In the lab, BeS (F-43m) shows a bulk modulus of 105 GPa. wurtzite beryllium monosulfide was studied in PET-MAD-S 1.6 (machine-learned potential), where its bulk elastic modulus equals 96 GPa. intermetallic Hf₂VRu [No. 123] was studied in MACE-MPA-0 (machine-learned potential), where its bulk elastic modulus equals 144 GPa. Experimentally, Au (Fm-3m) has a bulk modulus of 173.2 GPa (fcc, 293 K). Within DFT-LDA, gold (remark: doubtful) is found to have a bulk elastic modulus of 198 GPa. TiHf2TaO8 [P2] was studied in MACE-MPA-0 (machine-learned potential), where its bulk elastic modulus equals 161 GPa. lanthanum orthotantalate [No. 65] was studied in DFT (PBE), where its bulk elastic modulus equals 152 GPa. When ZrN (Fm-3m) is measured, the bulk modulus is 216 GPa (single crystal, from measured single-crystal elastic constants). zirconium(III) nitride [No. 194] was studied in r2SCAN meta-GGA, where its bulk elastic modulus equals 259 GPa. Measurements on FeCo (Pm-3m) find a bulk modulus of 188 GPa (300 K). Within DFT (PBEsol), B2 FeCo [Pm-3m] is found to have a bulk elastic modulus of 215 GPa. Experimentally, unstrained TiO2 (rutile, P42/mnm) has a bulk modulus of 217.1 GPa (isotropic polycrystalline average). TiO2 [P42/mnm] (on the lattice of SnO2) was studied in PET-OMAD-S+D3(BJ) (machine-learned potential), where its bulk elastic modulus equals 99 GPa. Within MACE-MPA-0 (machine-learned potential), Sc2ZnGeO6 [P-6m2] is found to have a bulk elastic modulus of 134 GPa. Ni4GeSi3 [R3] was studied in PET-OMat-S (machine-learned potential), where its bulk elastic modulus equals 163 GPa. Within MACE-MPA-0 (machine-learned potential), Cu₂MgO₆Si₂ [No. 148] is found to have a bulk elastic modulus of 46 GPa. Within EAM (force field), iron palladium [No. 166] is found to have a bulk elastic modulus of 172 GPa. Within GFN1-xTB (tight binding), S₂SeTi₃ [No. 187] is found to have a bulk elastic modulus of 82 GPa. Within PET-OMAD-S (machine-learned potential), the scandium cadmium germanide ScCdGe [No. 186] is found to have a bulk elastic modulus of 80 GPa. Mg2ZrSiO6 [R3] was studied in rigid-ion Morse (force field), where its bulk elastic modulus equals 158 GPa. Measurements on unstrained FeSi (B20, P213) find a bulk modulus of 176 GPa (single crystal, single-crystal X-ray diffraction). FeSi [P213] (on the lattice of RuSi) was studied in SevenNet-l3i5 (machine-learned potential), where its bulk elastic modulus equals 35 GPa. Within DFT (PBE), L12 Al₃Lu [No. 221] is found to have a bulk elastic modulus of 80 GPa. Within DFT (PBEsol), BaZrTe3 [Pnma] is found to have a bulk elastic modulus of 38 GPa. the gold copper tin antimonide Au₃Cu₃Sn₅Sb [No. 156] was studied in MACE-MPA-0 (machine-learned potential), where its bulk elastic modulus equals 69 GPa. As measured, ZnSe (F-43m) has a bulk modulus of 62.4 GPa. Within PBE+D3(BJ), 2H-zinc monoselenide is found to have a bulk elastic modulus of 64 GPa. Within PET-MAD-S 1.6 (machine-learned potential), lithium borofluoride [No. 215] is found to have a bulk elastic modulus of 44 GPa. Within AM05, zinc-blende SiGe [F-43m] is found to have a bulk elastic modulus of 80 GPa. Experimentally, Ga2O3 (C2/m) has a bulk modulus of 202 GPa (β). Within GFN1-xTB (tight binding), β-gallia is found to have a bulk elastic modulus of 119 GPa. Within DFT (PBEsol), GaIn₅P₅Sb [No. 156] (at the lattice parameters of In₅GaAs₅Sb) is found to have a bulk elastic modulus of 40 GPa. Au3Ga [Pm-3m] was studied in SCAN, where its bulk elastic modulus equals 145 GPa. the hafnium zirconium molybdenum nitride Hf₂ZrMoN₄ [No. 187] (P6̄m2-ordered, unlike-pair fraction 14%) was studied in PET-OMAD-S (machine-learned potential), where its bulk elastic modulus equals 256 GPa. Within DFT (PBE), the scandium indium nitride Sc₃InN₄ [No. 221] is found to have a bulk elastic modulus of 188 GPa. Within r2SCAN meta-GGA, the aluminum gallium antimonide AlGaSb₂ [No. 123] is found to have a bulk elastic modulus of 65 GPa. In the lab, Pd (Fm-3m) shows a bulk modulus of 181 GPa. Within r2SCAN meta-GGA, hcp Pd [P63/mmc] is found to have a bulk elastic modulus of 184 GPa. When WC (WC type, P-6m2) is measured, the bulk modulus is 384 GPa. zinc-blende tungsten monocarbide was studied in DFT (PBE), where its bulk elastic modulus equals 263 GPa. Within PET-OMat-S (machine-learned potential), Ca2PH [P3m1] is found to have a bulk elastic modulus of 27 GPa. Within DFT (PBEsol), B20 ruthenium monosilicide is found to have a bulk elastic modulus of 231 GPa.